First-principles data

| Crystal | Space group | Case | Method | Result | expt. |
|---|---|---|---|---|---|
| K3Cl2Br | P-6m2 | P-6m2 order with 19% unlike pairs | DFT (PBE) | volume per atom 33.9 Å³ per atom | - |
| trigonal InGa₄AlSb₆ | P3m1, #156 | - | MACE-MPA-0 (machine-learned potential) | single-crystal elastic constant C44 21.24 GPa | - |
| monoclinic In₂Al₃NP₄ | Cm, #8 | biaxially strained by +1% in the (010) plane | MACE-MPA-0 (machine-learned potential) | volume per atom 20.4 Å³ per atom | - |
| 2H-MoTe2 | P63/mmc | +1.5% biaxial strain in the (0001) plane | HSE06@PBE | calculated lowest direct band-gap energy E_dir 1.401 eV | MoTe2 (P63/mmc): smallest direct gap = 1.06 eV (roughly, as the A exciton's energy, at an unstated temperature, by spectroscopic ellipsometry, on exfoliated multilayer flakes) |